DFT results

At the LDA level, MgZn2O3 [P3m1, #156] shows a computed minimum direct energy gap of 1.315 eV. As measured, MgZn2O3 (alloy, P63mc) has a band gap of 3.99 eV (film, optical transmission). According to DD-PBE0, CdZn5S4Se2 [P3m1, #156] has a computed minimum direct energy gap of 1.976 eV. At the TPSSh level, HfNb2O7 [Pa-3, #205] shows a computed minimum direct energy gap of 4.739 eV. According to MVS, ordered Mg0.875Cd0.125O [Pmmm, #47] (same cell size and shape as Mg7ZnO8) has a computed minimum direct energy gap of 5.013 eV. According to HSE06, stannite Cu2CdSiTe4 [I-42m, #121] (+1% (001) biaxial strain) has a computed minimum direct energy gap of 1.213 eV, an E_strained − E_unstrained of 1.111 meV atom⁻¹ and a mean in-plane stress (negative in compression) of 0.621 GPa. At the HSE06 level, Mg3BN3 [P4/mmm, #123] shows a computed minimum direct energy gap of 1.498 eV. At the GW (G₀W₀@r²SCAN) level, ordered Sn0.5Ge0.25Si0.25 [R3m, #160] (-1.5% (0001) biaxial strain) (remark: doubtful) shows a computed minimum direct energy gap of 0.734 eV. At the HSE06 level, Ba2In2O5 [Ima2] (+2.4% uniaxial strain along [100], other dimensions held) shows a computed minimum direct energy gap of 2.084 eV. Experimentally, Ba2In2O5 (Ima2) has an optical gap of 2.94 eV (at an unstated temperature, by diffuse reflectance spectroscopy, on a polycrystal). According to r²SCAN50, Ga3AlP2As2 [P3m1, #156] (uniaxial [1-100] strain of +2.4%) has a computed minimum direct energy gap of 3.841 eV. According to AM05, NaC2S2 [C2/m, #12] has a computed minimum direct energy gap of 1.488 eV. According to AM05, SrAs2Sc2O7 [R32, #155] has a computed minimum direct energy gap of 4.247 eV. According to GLLB-SC, ordered Mg0.5Zn0.5O [P-6m2, #187] (P = 2 GPa) has a computed minimum direct energy gap of 3.851 eV. When Mg0.5Zn0.5O (alloy, P63mc) is measured, the band gap is 4.5 eV (film).